First-principles data

compound, space group, system, theory, result, experimental value
silicon phosphide (SiP), No. 12, +1.5% uniaxial strain along [010], HSE06+D3(BJ), "theoretical smallest direct gap 1.111 eV; energy relative to the unstrained cell 2.248 meV/atom; uniaxial stress, positive in tension 2.471 GPa", unstrained SiP (Cmc21): band gap = 1.71 eV
CdMg3O4, No. 44, -, rMS-RPBEl, mean electron mass 0.31 m_e, -
Bi3SbSSeTe4, No. 8, -, SevenNet-0+D3(BJ) (machine-learned potential), shear modulus (Hill average) 10.39 GPa; Young's modulus (Hill average) 28.38 GPa; highest zone-centre vibration of the computed cell 198.2 cm⁻¹; Poisson's ratio (Hill average) 0.366, -
VTa2C3, No. 129, -, PBEsol, bulk modulus 328 GPa, -